Q: What does GGA-PBE give for PdMg intermetallic [P4/mmm]?
A: The V/N is 17 Å^3/atom.
When PdMg (Pm-3m) is measured, the volume is 15.78 Å³/atom (diffraction).

Q: What does GGA-PBE give for ordered AlAs0.5Sb0.5 [R3m]?
A: The V/N is 27 Å^3/atom.

Q: What does PET-OMat-S+D3(BJ) (machine-learned potential) give for Sb2Se3 [C2/m]?
A: The V/N is 27 Å^3/atom.
As measured, Sb2Se3 (Pnma) has a volume of 26.92 Å³/atom (diffraction).

Task: estimate the r²SCAN result for titanium vanadium nitride (Ti3V2N5) [R-3m] (+3% axial strain in the [0001] direction).
Answer: V/N 9 Å^3/atom

Q: What does r²SCAN+rVV10 give for titanium platinum silicide (TiPtSi) [Pnma] (under biaxial strain of +2% in the (010) plane)?
A: The V/N is 15 Å^3/atom.

Q: What does SevenNet-0 (machine-learned potential) give for lutetium yttrium aluminum oxide (LuYAl2O6) [P4/mmm] (at 4.5 gigapascals)?
A: The V/N is 10 Å^3/atom.

Task: estimate the GGA-PBEsol result for LaCdGe [P-6m2].
Answer: V/N 26 Å^3/atom

Task: estimate the GFN1-xTB (tight binding) result for ordered Si0.5Sn0.5 [Pmma] (under biaxial strain of -2.4% in the (100) plane).
Answer: V/N 26 Å^3/atom

Task: estimate the revTPSS result for L12 FeNi3.
Answer: V/N 11 Å^3/atom
When FeNi3 (Pm-3m) is measured, the volume is 11.14 Å³/atom (diffraction).

Q: What does Tersoff (force field) give for Si [C2/m]?
A: The V/N is 21 Å^3/atom.
Experimentally, Si (Fd-3m) has a volume of 20.02 Å³/atom (300 K, diffraction).

Q: What does GGA-PBEsol give for gallium aluminum sulfide (GaAlS3) [R-3]?
A: The V/N is 18 Å^3/atom.

Q: What does GGA-PBE give for calcium hafnium tin oxide (Ca2HfSnO6) [Fm-3m] (at 4.5 gigapascals)?
A: The V/N is 13 Å^3/atom.

Task: estimate the EAM (force field) result for Zr2Al intermetallic [I4/mcm] (under biaxial strain of -1% in the (001) plane) (remark: doubtful: it relaxed to a cell whose proportions differ from the given one's by over 8%).
Answer: V/N 21 Å^3/atom

Task: estimate the GGA-PBEsol result for Fe9NiSn2 intermetallic [Cmmm].
Answer: V/N 12 Å^3/atom

Task: estimate the PBE+D3(BJ) result for ordered W0.5Mo0.5Se1.75Te0.25 [P3m1] (under biaxial strain of +2% in the (0001) plane).
Answer: V/N 21 Å^3/atom

Task: estimate the PET-OMAD-S (machine-learned potential) result for ordered In0.25Ga0.75P0.25Sb0.75 [R3m].
Answer: V/N 28 Å^3/atom